V3TiC2Ge2 (P3m1) by r2SCAN meta-GGA => resistivity at 300 K 36.8 μΩ cm
P3YZn3 (P6_3/mmc) by r2SCAN+rVV10 => volume 19.1 Å³ per atom
AlB2Mn2 MAB phase (Cmmm), -1% uniaxial strain along [100] by r2SCAN meta-GGA => lattice constant a 2.840 Å, lattice constant b 11.10 Å, lattice constant c 2.818 Å, density 5.926 g/cm³, mean distance to the nearest neighbour 1.990 Å, shortest distance from Mn to its first shell of neighbours 2.102 Å [measured: AlB2Mn2 (Cmmm): a = 2.922, b = 11.072, c = 2.897 Å (powder XRD, on the paper's own axes)]
AlGaSrTe4 (P4/nbm) by PET-MAD-S 1.6 (machine-learned potential) => formation energy -0.97 eV per atom
Al4InP5 (I-4m2) by DFT (PBEsol) => hole mass (harmonic mean over directions) 0.328 m_e, shear modulus (Hill average) 42.30 GPa, Young's modulus (Hill average) 108.4 GPa, elastic constant C11 148.3 GPa, elastic constant C12 37.18 GPa
LaSi6Sr2 (P6/mmm) by OFR2 => volume 22.0 Å³ per atom
C4GeSi4Sn (I-4) by r2SCAN meta-GGA => lowest optical phonon at the zone centre (negative if imaginary) 178.8 cm⁻¹, mean lattice thermal conductivity at 300 K 77.92 W/(m K), lattice thermal conductivity across the c axis at 300 K 78.40 W/(m K), lattice thermal conductivity along the c axis at 300 K 76.97 W/(m K), mean lattice thermal conductivity at 300 K with a single isotope of each element 87.38 W/(m K)
AgAl3Cu2O6 (C2/m) by HSE06 hybrid DFT (remark: doubtful: it includes the strain energy of another functional's geometry) => energy of mixing from CuAlO2 and AgAlO2 in the R-3m structure 13.26 meV/atom
Al5As4N (Imm2), on the lattice of Ga5NAs4 by optB86b-vdW => density of states within about 0.2 eV of the Fermi level 0.011 states/eV per atom
GeMoSi (F222), on the lattice of TiGeSi by LAK => computed band gap 0.00 eV
F6NiSr (R-3m), -4.5% biaxial strain in the (11-20) plane, other dimensions held by r2SCAN meta-GGA => energy relative to the unstrained cell 31.41 meV/atom, mean in-plane stress, positive in tension -10.70 GPa
AgSb2Sn (Cmmm) by r2SCAN meta-GGA => lowest optical phonon at the zone centre (negative if imaginary) -43.45 cm⁻¹
C6Nb3Ta2W (P3m1) by DFT (PBEsol) => formation energy -0.52 eV per atom
AlInPSb (R3m) by PBEsol0 => computed smallest direct gap 0.814 eV
GaNb2P (R-3m), on the lattice of Zr2GaP by r2SCAN meta-GGA => lowest optical phonon at the zone centre (negative if imaginary) 120.2 cm⁻¹, resistivity from phonons at 300 K (in the basal plane) 90.75 μΩ cm, resistivity from phonons at 300 K (along c) 90.16 μΩ cm, electron-phonon coupling constant λ 1.487, electrons' mean free path at 300 K 1.562 nm
HfO8SiZr2 (I-42m), at 5 GPa by HSE06 hybrid DFT => computed smallest direct gap 6.255 eV
InPdZr (P6_3/mmc) by r2SCAN+SOC => formation energy -0.65 eV per atom
Hf3As4 (I-43d) by SG4 => density of states within about 0.4 eV of the Fermi level 0.210 states/eV per atom
TiW (Pmm2) by HSE06 hybrid DFT (remark: doubtful: it includes the strain energy of another functional's geometry) => formation energy 0.09 eV per atom
Al2AsIn2Sb3 (P3m1) by DFT (PBEsol) (remark: without LO-TO splitting) => highest zone-center phonon frequency 341 cm⁻¹
beta-white P, at 1.5 GPa by r2SCAN+D3(BJ) => longest distance from P to its first shell of neighbours 2.194 Å, change in volume -10.37 %
HfIn2Tl (I-4m2) by HISS => density of states within about 0.2 eV of the Fermi level 0.267 states/eV per atom, mean Fermi velocity 8.995 10⁵ m/s, shear modulus (Hill average) 45.86 GPa, Young's modulus (Hill average) 116.5 GPa, elastic constant C11 132.2 GPa, elastic constant C12 79.81 GPa
Mg8SeTe7 (P3m1) by r2SCAN+rVV10 => formation energy -1.07 eV per atom
AlCuRu (I4mm) by r2SCAN meta-GGA => density 8.197 g/cm³, mean distance to the nearest neighbour 2.539 Å, lattice constant a 2.994 Å, lattice constant c 8.661 Å, mean distance from the Ru site to its 12 nearest neighbours 2.691 Å
AuCuGa4 (P4/mmm) by r2SCAN meta-GGA => volume 17.3 Å³ per atom
NaRb2TlF6 (R-3), -0.75% biaxial strain in the (0001) plane by DFT (PBEsol) => computed band gap 3.75 eV
9R-BaO3Ru (R-3m) by HSE06 hybrid DFT => volume 13.5 Å³ per atom [measured: volume = 13.78 Å³/atom (diffraction)]
O6Sc2TiZn (R-3) by DFT (PBEsol) => hole mass (harmonic mean over directions) 1.063 m_e, shear modulus (Hill average) 66.24 GPa, Young's modulus (Hill average) 173.7 GPa, elastic constant C11 279.0 GPa, elastic constant C12 148.9 GPa
Co4CuAgAl2 (Cmmm), +3% biaxial strain in the (001) plane by HISS (remark: doubtful: the run may have ended in a false, metastable or unconverged electronic or spin state) => density of states within about 0.2 eV of the Fermi level 0.289 states/eV per atom, spin polarisation near the Fermi level -11.65 %, largest spin moment on one atom 1.902 μB, energy relative to the unstrained cell 168.4 meV/atom, mean in-plane stress, positive in tension 4.786 GPa
K3Na2RbSb2 (P3m1) by HSE06 hybrid DFT => formation energy -0.50 eV per atom
Al3AsNP (P3m1), +2% uniaxial strain along [1-100] by PET-OMAD-S (machine-learned potential) => energy relative to the unstrained cell 1.500 meV/atom, uniaxial stress, positive in tension 1.328 GPa
Y2In3Ga3N8 (P3m1) by BLYP => mean electron effective mass 0.14 electron masses